{"compound": "monoclinic Tl3AsSe2S(010) slab", "space_group": "Cm", "system": "9.6 Å thick", "method": "r2SCAN", "ionization potential [eV]": 4.84}
{"compound": "orthorhombic SnHfS4(110) slab", "space_group": "Imma", "system": "7.7 Å thick", "method": "r2SCAN", "mean distance to the nearest neighbour [Å]": 2.437, "distance between the film's outermost nuclei [Å]": 5.880, "shortest distance between two atoms [Å]": 2.395}
{"compound": "HfSiC2", "space_group": "P3m1", "system": "(11-20) surface, 5.0 Å film", "method": "PBEsol", "calculated band gap [eV]": 0.46}
{"compound": "monoclinic Zn4Be2Te3Se3", "space_group": "Cm", "method": "PBEsol", "calculated band gap [eV]": 1.34}
{"compound": "Ta2O5", "space_group": "Cmmm", "system": "(010) surface, 6.6 Å film", "method": "optB88-vdW", "ionization potential [eV]": 5.69}
{"compound": "rhombohedral AlInAsSb", "space_group": "R3m", "system": "S-on-As substitution, sublattice concentration 1/7", "method": "PBE", "remark": "doubtful", "density of states within about 0.4 eV of the Fermi level [states/eV per atom]": 0.139}
{"compound": "orthorhombic CrSBr", "space_group": "Pmmn", "system": "2D sheet, 1L", "method": "HSE06", "largest spin moment on one atom [μB]": 3.091}
{"compound": "fcc Ni(111) slab", "system": "12.2 Å thick", "method": "LDA (VWN)", "magnetic moment [μB/atom]": 0.65}
{"compound": "tetragonal BSbO4", "space_group": "I4_1/amd", "system": "Mo-on-Sb substitution, 25% Mo doping", "method": "r2SCAN", "remark": "doubtful", "largest spin moment on one atom [μB]": 0.595}
{"compound": "B3 AlSb(110) slab", "system": "19.8 Å thick", "method": "PW91", "electron affinity [eV]": 4.12, "measured": "electron affinity = 3.6 eV ((110) face, photoelectric threshold minus the band gap)"}
{"compound": "SnGeC2", "space_group": "P3m1", "system": "Sb substituting for Ge (site 1 of 2), 25% Sb", "method": "revPBE+D3", "remark": "doubtful", "net spin moment of the cell [μB]": 0.156, "largest spin moment on one atom [μB]": 0.064}
{"compound": "monoclinic AlGa2SbAs2", "space_group": "C2", "method": "PBEsol", "formation energy [eV/atom]": -0.26}